Ag3Ni (I4/mmm); DFT-LDA (remark: doubtful); N(E) within ~0.2 eV of E_F: 0.459 states/eV per atom
aluminium tantalate (AlTaO4) (Cmc2_1); DFT (PBE) (remark: doubtful); hole effective mass (harmonic mean over directions): 1.226 m_e
rock-salt calcium sulphide; PBE+D3; hole effective mass (harmonic mean over directions): 0.495 m_e
thallium(I) iodide (TlI), freestanding sheet, +3% equibiaxial in-plane strain; r2SCAN+rVV10; average nearest-neighbor distance: 3.248 angstrom; height difference Δz between the highest and lowest atoms: 3.393 angstrom; shortest Tl nearest-neighbour distance: 3.248 angstrom; longest Tl bond length in the first coordination shell: 3.578 angstrom
B2 CuPd (Pm-3m), at 3 gigapascals; EAM (force field); volume per atom: 13 Å³ per atom; vs expt.: CuPd (Pm-3m) at ambient pressure: volume = 13.34 Å³/atom (diffraction)
NbPS (Immm), uniaxial [100] strain of +1.5%; MACE-MPA-0 (machine-learned potential); volume per atom: 16 Å³ per atom; vs expt.: unstrained NbPS (Immm): volume = 16.08 Å³/atom (diffraction)
SeTeW, freestanding sheet, +3% equibiaxial in-plane strain; DFT (PBEsol); lowest zone-centre optic mode frequency (negative when imaginary): 138.2 cm⁻¹
Al2CoRu (Fm-3m), at 10 gigapascals; PET-OMat-S (machine-learned potential); volume per atom: 12 Å³ per atom
BAlP2 (P3m1); DFT (PBEsol); formation energy: -0.2 eV atom⁻¹
LiBeAs (P4/nmm); revPBE; calculated lowest direct bandgap: 1.504 eV
ordered Si0.5Ge0.5 (Pmm2), (001) biaxial strain, ε = -1.5%; Tersoff (force field); volume per atom: 21 Å³ per atom
WReSnSe6 (Cm), -2% biaxial strain in the (001) plane; PBE+D3(BJ); calculated energy band gap: 0.0 eV